Computed values

Q: What does r2SCAN meta-GGA give for Ti5MoSb2 in P-4m2 (remark: doubtful)?
A: The phonon-induced electrical resistivity parallel to the basal plane at 300 K is 125.2 micro-ohm cm, the phonon-limited resistivity along the c axis at 300 K is 174.1 micro-ohm cm, the electron-phonon coupling parameter is 1.363 and the electron mean free path at 300 K is 0.861 nm.

Task: estimate the r2SCAN meta-GGA result for ZnSc4Zr in P4/mmm.
Answer: phonon-induced electrical resistivity parallel to the basal plane at 300 K 78.96 micro-ohm cm, phonon-limited resistivity along the c axis at 300 K 107.5 micro-ohm cm, electron-phonon coupling parameter 0.577 and electron mean free path at 300 K 2.480 nm

Q: What does DFT (PBEsol) give for WPtRu in P4/nmm (remark: doubtful)?
A: The phonon-induced electrical resistivity parallel to the basal plane at 300 K is 8.586 micro-ohm cm.

Task: estimate the r2SCAN meta-GGA result for WRh5 in P-62m.
Answer: phonon-induced electrical resistivity parallel to the basal plane at 300 K 19.41 micro-ohm cm, phonon-limited resistivity along the c axis at 300 K 12.85 micro-ohm cm, electron-phonon coupling parameter 0.370 and electron mean free path at 300 K 5.644 nm

Q: What does r2SCAN meta-GGA give for Ni2InSn in P63/mmc?
A: The phonon-induced electrical resistivity parallel to the basal plane at 300 K is 6.778 micro-ohm cm, the phonon-limited resistivity along the c axis at 300 K is 15.18 micro-ohm cm, the electron-phonon coupling parameter is 0.207 and the electron mean free path at 300 K is 16.02 nm.

Q: What does DFT (PBEsol) give for Y5Mg in P-6m2 (remark: doubtful)?
A: The phonon-induced electrical resistivity parallel to the basal plane at 300 K is 156.6 micro-ohm cm, the phonon-limited resistivity along the c axis at 300 K is 334.7 micro-ohm cm, the electron-phonon coupling parameter is 1.119 and the electron mean free path at 300 K is 1.089 nm.

Task: estimate the r2SCAN meta-GGA result for Lu2S in P63mc.
Answer: phonon-induced electrical resistivity parallel to the basal plane at 300 K 139.0 micro-ohm cm, phonon-limited resistivity along the c axis at 300 K 114.0 micro-ohm cm, electron-phonon coupling parameter 0.663 and electron mean free path at 300 K 2.104 nm

Task: estimate the DFT (PBEsol) result for LuZrGe in P4/nmm (lattice fixed to that of ScZrGe).
Answer: phonon-induced electrical resistivity parallel to the basal plane at 300 K 33.02 micro-ohm cm, phonon-limited resistivity along the c axis at 300 K 64.56 micro-ohm cm, electron-phonon coupling parameter 0.437 and electron mean free path at 300 K 4.155 nm

Q: What does r2SCAN meta-GGA give for IrRh4Al5 in P4/m?
A: The phonon-induced electrical resistivity parallel to the basal plane at 300 K is 5.312 micro-ohm cm, the phonon-limited resistivity along the c axis at 300 K is 5.437 micro-ohm cm, the electron-phonon coupling parameter is 0.118 and the electron mean free path at 300 K is 55.53 nm.

Q: What does DFT (PBEsol) give for Cd2LaZn3 in P6/mmm (lattice fixed to that of Mg2LaZn3)?
A: The phonon-induced electrical resistivity parallel to the basal plane at 300 K is 120.7 micro-ohm cm, the phonon-limited resistivity along the c axis at 300 K is 62.58 micro-ohm cm, the electron-phonon coupling parameter is 1.663 and the electron mean free path at 300 K is 2.383 nm.

Task: estimate the r2SCAN meta-GGA result for TaTiN2 in P-62m.
Answer: phonon-induced electrical resistivity parallel to the basal plane at 300 K 27.50 micro-ohm cm, phonon-limited resistivity along the c axis at 300 K 71.60 micro-ohm cm, electron-phonon coupling parameter 0.579 and electron mean free path at 300 K 3.254 nm

Task: estimate the r2SCAN meta-GGA result for Pt2CuAl in P4/mmm.
Answer: phonon-induced electrical resistivity parallel to the basal plane at 300 K 12.41 micro-ohm cm, phonon-limited resistivity along the c axis at 300 K 9.009 micro-ohm cm, electron-phonon coupling parameter 0.172 and electron mean free path at 300 K 19.61 nm

Q: What does DFT (PBEsol) give for La2CdCuSi2 in P-6m2 (remark: doubtful)?
A: The phonon-induced electrical resistivity parallel to the basal plane at 300 K is 170.1 micro-ohm cm, the phonon-limited resistivity along the c axis at 300 K is 322.7 micro-ohm cm, the electron-phonon coupling parameter is 1.186 and the electron mean free path at 300 K is 1.163 nm.

Q: What does r2SCAN meta-GGA give for NbAuAl in I4mm?
A: The phonon-induced electrical resistivity parallel to the basal plane at 300 K is 31.42 micro-ohm cm, the phonon-limited resistivity along the c axis at 300 K is 78.69 micro-ohm cm, the electron-phonon coupling parameter is 0.722 and the electron mean free path at 300 K is 4.610 nm.

Q: What does r2SCAN meta-GGA give for LaNi2P2 in I4/mmm (at 2.5 GPa)?
A: The phonon-induced electrical resistivity parallel to the basal plane at 300 K is 32.59 micro-ohm cm, the phonon-limited resistivity along the c axis at 300 K is 19.96 micro-ohm cm, the electron-phonon coupling parameter is 0.401 and the electron mean free path at 300 K is 6.868 nm.
Measurements on LaNi2P2 (I4/mmm) at ambient pressure find a resistivity of 152 μΩ cm (polycrystal, 300 K, four-probe ac).

Q: What does DFT (PBEsol) give for BaCu2AsP in I4mm (lattice fixed to that of BaRh2AsP)?
A: The phonon-induced electrical resistivity parallel to the basal plane at 300 K is 23.09 micro-ohm cm, the phonon-limited resistivity along the c axis at 300 K is 46.35 micro-ohm cm, the electron-phonon coupling parameter is 0.465 and the electron mean free path at 300 K is 5.625 nm.

Task: estimate the r2SCAN meta-GGA result for SrCu2SiAs in I4mm.
Answer: phonon-induced electrical resistivity parallel to the basal plane at 300 K 16.40 micro-ohm cm, phonon-limited resistivity along the c axis at 300 K 20.21 micro-ohm cm, electron-phonon coupling parameter 0.284 and electron mean free path at 300 K 11.60 nm

Q: What does r2SCAN meta-GGA give for NbTi2C2N in P3m1 (lattice fixed to that of HfTi2C2N)?
A: The phonon-induced electrical resistivity parallel to the basal plane at 300 K is 35.61 micro-ohm cm, the phonon-limited resistivity along the c axis at 300 K is 60.06 micro-ohm cm, the electron-phonon coupling parameter is 0.799 and the electron mean free path at 300 K is 3.155 nm.

Q: What does r2SCAN meta-GGA give for CuAl4Si in I41/amd?
A: The phonon-induced electrical resistivity parallel to the basal plane at 300 K is 12.48 micro-ohm cm, the phonon-limited resistivity along the c axis at 300 K is 13.08 micro-ohm cm, the electron-phonon coupling parameter is 0.376 and the electron mean free path at 300 K is 11.44 nm.

Q: What does DFT (PBEsol) give for gamma-titanium monoaluminide in P4/mmm?
A: The phonon-induced electrical resistivity parallel to the basal plane at 300 K is 16.28 micro-ohm cm, the phonon-limited resistivity along the c axis at 300 K is 29.19 micro-ohm cm, the electron-phonon coupling parameter is 0.422 and the electron mean free path at 300 K is 5.203 nm.
Experiment gives TiAl (phase not stated) a resistivity of 48.5 μΩ cm (fused sample).

Q: What does r2SCAN meta-GGA give for ScTiP2 in P4/mmm?
A: The phonon-induced electrical resistivity parallel to the basal plane at 300 K is 42.15 micro-ohm cm, the phonon-limited resistivity along the c axis at 300 K is 24.33 micro-ohm cm, the electron-phonon coupling parameter is 0.568 and the electron mean free path at 300 K is 4.361 nm.

Q: What does r2SCAN meta-GGA give for Hf2Nb2In in I4/mmm?
A: The phonon-induced electrical resistivity parallel to the basal plane at 300 K is 24.10 micro-ohm cm, the phonon-limited resistivity along the c axis at 300 K is 153.4 micro-ohm cm, the electron-phonon coupling parameter is 0.680 and the electron mean free path at 300 K is 3.347 nm.

Task: estimate the r2SCAN meta-GGA result for Hf4RhCu in P4/mmm.
Answer: phonon-induced electrical resistivity parallel to the basal plane at 300 K 20.38 micro-ohm cm, phonon-limited resistivity along the c axis at 300 K 49.28 micro-ohm cm, electron-phonon coupling parameter 0.310 and electron mean free path at 300 K 6.722 nm

Task: estimate the r2SCAN meta-GGA result for Ca2ZnGa3Al4 in P-4m2.
Answer: phonon-induced electrical resistivity parallel to the basal plane at 300 K 16.72 micro-ohm cm, phonon-limited resistivity along the c axis at 300 K 135.2 micro-ohm cm, electron-phonon coupling parameter 0.365 and electron mean free path at 300 K 11.83 nm

Q: What does r2SCAN meta-GGA give for V4ZnC2P in P-6m2?
A: The phonon-induced electrical resistivity parallel to the basal plane at 300 K is 33.66 micro-ohm cm, the phonon-limited resistivity along the c axis at 300 K is 30.71 micro-ohm cm, the electron-phonon coupling parameter is 0.205 and the electron mean free path at 300 K is 7.199 nm.

Task: estimate the r2SCAN meta-GGA result for AgY2 in P4/mmm.
Answer: phonon-induced electrical resistivity parallel to the basal plane at 300 K 38.48 micro-ohm cm, phonon-limited resistivity along the c axis at 300 K 135.9 micro-ohm cm, electron-phonon coupling parameter 0.509 and electron mean free path at 300 K 3.167 nm

Q: What does r2SCAN meta-GGA give for BaPdGa3 in I4mm?
A: The phonon-induced electrical resistivity parallel to the basal plane at 300 K is 20.36 micro-ohm cm, the phonon-limited resistivity along the c axis at 300 K is 33.35 micro-ohm cm, the electron-phonon coupling parameter is 0.551 and the electron mean free path at 300 K is 6.517 nm.

Task: estimate the r2SCAN meta-GGA result for Zr2Ta2Au in I4/mmm.
Answer: phonon-induced electrical resistivity parallel to the basal plane at 300 K 37.24 micro-ohm cm, phonon-limited resistivity along the c axis at 300 K 45.25 micro-ohm cm, electron-phonon coupling parameter 0.716 and electron mean free path at 300 K 3.082 nm

Task: estimate the r2SCAN meta-GGA result for LaPd2Au4 in I4/mmm.
Answer: phonon-induced electrical resistivity parallel to the basal plane at 300 K 11.12 micro-ohm cm, phonon-limited resistivity along the c axis at 300 K 32.83 micro-ohm cm, electron-phonon coupling parameter 0.239 and electron mean free path at 300 K 13.28 nm

Q: What does r2SCAN meta-GGA give for Ta5VC3 in P3m1?
A: The phonon-induced electrical resistivity parallel to the basal plane at 300 K is 22.34 micro-ohm cm, the phonon-limited resistivity along the c axis at 300 K is 21.25 micro-ohm cm, the electron-phonon coupling parameter is 0.218 and the electron mean free path at 300 K is 13.70 nm.

Task: estimate the r2SCAN meta-GGA result for Ni3Sn-type LaAl3 in P63/mmc.
Answer: phonon-induced electrical resistivity parallel to the basal plane at 300 K 43.16 micro-ohm cm, phonon-limited resistivity along the c axis at 300 K 13.22 micro-ohm cm, electron-phonon coupling parameter 0.288 and electron mean free path at 300 K 10.15 nm

Task: estimate the r2SCAN meta-GGA result for ZrNi2B2 in I4/mmm.
Answer: phonon-induced electrical resistivity parallel to the basal plane at 300 K 21.66 micro-ohm cm, phonon-limited resistivity along the c axis at 300 K 8.863 micro-ohm cm, electron-phonon coupling parameter 0.335 and electron mean free path at 300 K 8.086 nm